rocksalt TiC by MACE-MPA-0 (machine-learned potential) (remark: without LO-TO splitting) → highest zone-center phonon frequency 461 cm-1
CaMg2Bi2 (P-3m1, no. 164) by PBE → hole mass (harmonic mean over directions) 0.083 m_e; vs observed: hole mass 0.46 m_e (single crystal, density-of-states mass from room-temperature Seebeck and Hall data)
AuCu3-type ScGa3 by r2SCAN (remark: doubtful) → mean Fermi velocity 6.367 10⁵ m/s
HfZrCO (P4/mmm), on the lattice of HfZrCN by PBEsol → phonon-limited resistivity at 300 K 20.6 μΩ cm
InBN2 (P-4m2, no. 115) by B3LYP → calculated smallest direct gap 2.466 eV
ZnGeN2 (R-3m, no. 166), (0001) in-plane biaxial strain of -2.4% by PBE (remark: without LO-TO splitting) → highest zone-center phonon frequency 628 cm-1; vs observed: unstrained ZnGeN2 (Pna21): highest zone-centre phonon 785.9 cm⁻¹ (single crystal, polarized micro-Raman)
ZnCu (Pmma, no. 51) by PBEsol → electron-phonon coupling constant λ 0.261, electrons' mean free path at 300 K 20.99 nm
alpha-GeTe, P = 1 GPa by PBEsol → volume 25.7 Å³/atom; vs observed: GeTe (Fm-3m) at ambient pressure: volume 27.27 Å³/atom (diffraction)
BaMg2Sb2 (P-3m1) by PBEsol → bulk modulus 40 GPa
Cu4Br3Cl (P-43m, no. 215) by PBEsol → longitudinal speed of sound in a polycrystal 3.696 km/s, transverse speed of sound in a polycrystal 1.489 km/s, elastic Debye temperature 182.0 K
β1-Cu3Al (Fm-3m), at 20 GPa by PBEsol → density of states within about 0.2 eV of the Fermi level 0.251 states/eV per atom, mean Fermi velocity 11.96 10⁵ m/s, Drude plasma energy (mean over directions) 9.495 eV, resistivity times mean free path, ρλ (mean over directions) 6.667 10⁻¹⁶ Ω m²
LiYS2 (R-3m) by WC → shear modulus (Hill average) 34.96 GPa, Young's modulus (Hill average) 85.97 GPa, elastic constant C11 123.6 GPa, elastic constant C12 32.34 GPa, elastic constant C13 25.44 GPa
YRu2Si2 (I4/mmm) by optB88-vdW → volume 16.7 Å³/atom
TiAgCuAl (P4mm, no. 99) by EAM (force field) → bulk modulus 102 GPa
defect chalcopyrite CdAl2Se4 (I-4) by PBEsol → lowest optical phonon at the zone centre (negative if imaginary) 64.78 cm⁻¹, mean lattice thermal conductivity at 300 K 4.442 W/(m K), lattice thermal conductivity across the c axis at 300 K 4.357 W/(m K), lattice thermal conductivity along the c axis at 300 K 4.613 W/(m K), mean lattice thermal conductivity at 300 K with a single isotope of each element 4.530 W/(m K)
LaAl2Ge2 (P-3m1, no. 164), +2% uniaxial strain parallel to [0001] by AM05 → density of states within about 0.2 eV of the Fermi level 0.369 states/eV per atom, energy relative to the unstrained cell 2.430 meV/atom, uniaxial stress, positive in tension 1.590 GPa